PET-OMat-S (machine-learned potential) run on HfZrO4 (P21), neutral Hf-on-Zr antisite, 24-atom cell, from the pure elements finished: defect formation energy = -0.31 eV
r2SCAN+SOC run on intermetallic Ta2NbWAl12 (Pmmm, No. 47), substitutional Zn on the Al site (site 1 of 6), site fraction 1/24 finished: density of states within about 0.4 eV of the Fermi level = 0.150 states/eV per atom
SCAN run on B2PAs (P-4m2), neutral H interstitial, 32-atom cell finished: net spin moment of the cell = 1 μB, largest spin moment on one atom = 0.260 μB
SCAN run on Ga4AlP5 (Imm2), (100) surface, 7.8 Å film finished: electron affinity = 4.13 eV
DFT-PBE run on antimony(III) selenide, 2D slab finished: ionization potential = 5.50 eV
r2SCAN+rVV10 run on alpha-germanium monoselenide finished: calculated smallest direct gap = 1.088 eV [measured: smallest direct gap = 1.15 eV (single crystal, room-temperature absorption)]
WC run on lithium iron phosphide LiFeP (P4/nmm, No. 129) (remark: doubtful: it includes the strain energy of another functional's geometry) finished: energy of formation = -0.70 eV per atom
DFT-PBE run on intermetallic LiPdGa2 (Fm-3m, No. 225), substitutional Ge on the Ga site, site fraction 1/16 finished: density of states within about 0.4 eV of the Fermi level = 0.266 states/eV per atom